{"formula": "CaSn5Te6", "sg": "C2/m", "xc": "PBEsol", "calculated E_g [eV]": 0.30}
{"formula": "monoclinic P2Se", "sg": "P21/m", "case": "ε_biax = -0.75% in the (001) plane", "xc": "rSCAN", "calculated E_g [eV]": 0.27}
{"formula": "monoclinic PdTeO3", "sg": "P21/m", "case": "ε_biax = -1% in the (001) plane", "xc": "DD-r2SCANH", "calculated E_g [eV]": 2.13}
{"formula": "orthorhombic ZnPd2Sc2", "sg": "Immm", "case": "lattice fixed to that of Sc2Ni2Zn", "xc": "PBEsol", "calculated E_g [eV]": 0.00}
{"formula": "CsRbOsO2F4", "sg": "Cm", "case": "+3% biaxial strain in the (001) plane", "xc": "B1WC", "calculated E_g [eV]": 2.96}
{"formula": "tetragonal Rh2LaB2O", "sg": "I4/mmm", "case": "+4.5% [110]/[001] shear strain", "xc": "r2SCAN", "calculated E_g [eV]": 0.00}
{"formula": "rhombohedral CuCs5SbAs", "sg": "R3m", "xc": "LDA", "calculated E_g [eV]": 0.76}
{"formula": "Cd3HgTe4", "sg": "R3m", "xc": "LDA", "calculated E_g [eV]": 0.16, "expt.": "Cd0.75Hg0.25Te (alloy, F-43m): optical gap = 1.03 eV (film, electrodeposited, annealed at 300 C, optical absorption)"}
{"formula": "tetragonal ordered In0.5Ga0.5N", "sg": "I-42d", "case": "ε_biax = -0.5% in the (001) plane", "xc": "HSE06", "calculated E_g [eV]": 1.55, "expt.": "In0.5Ga0.5N (alloy, wurtzite, P63mc): band gap = 1.75 eV (film, 295 K, optical absorption)"}
{"formula": "Cd5S2SeTe2", "sg": "R3m", "xc": "HSE06", "calculated E_g [eV]": 0.83}
{"formula": "rhombohedral BaGeF6", "sg": "R-3m", "case": "lattice fixed to that of BaSiF6", "xc": "PBEsol", "calculated E_g [eV]": 5.99}
{"formula": "orthorhombic TlLiNa2I4", "sg": "Cmmm", "case": "ε_biax = -0.5% in the (010) plane", "xc": "LDA", "calculated E_g [eV]": 2.42}
{"formula": "wurtzite ZnO", "sg": "P63mc", "case": "-2.4% biaxial strain in the (10-10) plane", "xc": "DD-r2SCANH", "calculated E_g [eV]": 3.35, "expt.": "unstrained ZnO (P63mc): band gap = 3.4 eV"}
{"formula": "tetragonal PtV", "sg": "P4/mmm", "case": "ε_biax = +3% in the (100) plane", "xc": "OFR2", "calculated E_g [eV]": 0.00}
{"formula": "Sc4Pb3Ge", "sg": "Cm", "xc": "LDA", "calculated E_g [eV]": 0.00}
{"formula": "BaScAl", "sg": "P4/nmm", "xc": "HISS", "calculated E_g [eV]": 0.00}
{"formula": "Ga2PSb", "sg": "R3m", "case": "+2.4% uniaxial strain along [0001], other dimensions held", "xc": "HSE06", "calculated E_g [eV]": 0.00}
{"formula": "orthorhombic Al2GaN3", "sg": "Imm2", "case": "ε_biax = +1% in the (001) plane", "xc": "HSE06", "calculated E_g [eV]": 4.55, "expt.": "Al2GaN3 (alloy, P63mc): band gap = 4.87 eV (film, optical transmittance and reflectance)"}
{"formula": "trigonal ordered In0.125Ga0.875Se0.75S0.25", "sg": "P3m1", "case": "pressure: 1 GPa", "xc": "DD-r2SCANH", "calculated E_g [eV]": 2.08}
{"formula": "trigonal Zn2CdS2Se", "sg": "P3m1", "xc": "evGW0@r2SCAN", "calculated E_g [eV]": 2.55}
{"formula": "rhombohedral ZnRh3CaSr", "sg": "R3m", "xc": "SG4", "calculated E_g [eV]": 0.00}
{"formula": "tetragonal MgCl2", "sg": "I-42d", "xc": "HISS", "calculated E_g [eV]": 7.48, "expt.": "MgCl2 (R-3m): band gap = 9.2 eV"}
{"formula": "Ba2CaCl6", "sg": "P-62m", "xc": "LDA", "calculated E_g [eV]": 3.86}
{"formula": "rhombohedral AlGa3N3P", "sg": "R3m", "xc": "HSE06", "calculated E_g [eV]": 0.90}
{"formula": "Sc2CoIn", "sg": "Cmmm", "xc": "HSE06", "remark": "doubtful: it relaxed to a cell whose proportions differ from the given one's by over 8%", "calculated E_g [eV]": 0.00}
{"formula": "monoclinic Hg3SnMg2Se3Te3", "sg": "Cm", "xc": "HISS", "calculated E_g [eV]": 1.57}
{"formula": "trigonal VTa2SiC4", "sg": "P3m1", "xc": "PBEsol", "calculated E_g [eV]": 0.00}
{"formula": "triclinic TiNbS4", "sg": "P-1", "xc": "HISS", "calculated E_g [eV]": 0.00}
{"formula": "trigonal Ba2CN2F2", "sg": "P-3m1", "xc": "HSE06", "calculated E_g [eV]": 4.67}
{"formula": "trigonal ZnCdMnO3", "sg": "P-3m1", "case": "lattice fixed to that of MgCdZnO3", "xc": "HSE06", "remark": "doubtful", "calculated E_g [eV]": 0.87}
{"formula": "rhombohedral Pt3ZnY2", "sg": "R-3m", "case": "lattice fixed to that of Y2ZnNi3", "xc": "r2SCAN", "calculated E_g [eV]": 0.00}
{"formula": "Ca3Zn3BiAs2H3", "sg": "R3", "case": "on the lattice of Ca3Zn3BiSb2H3", "xc": "PBEsol+D3", "calculated E_g [eV]": 0.64}